Computed values

Formula; Symmetry; System; Method; Remark; Result; measured
w-BN; P6_3mc; -; rev-vdW-DF2; -; energy relative to the P63/mmc structure 14.20 meV/atom; -
VFeO4; Cmcm; sheared by +2.25% between the [001] and [010] axes; revTPSS; not the ground state; largest spin moment on one atom 4.014 μB; unstrained VFeO4 (P-1): ordered moment 4.51 μB (for Fe, the largest of three sites, along the ellipse's major axis, at 2 K, by neutron diffraction)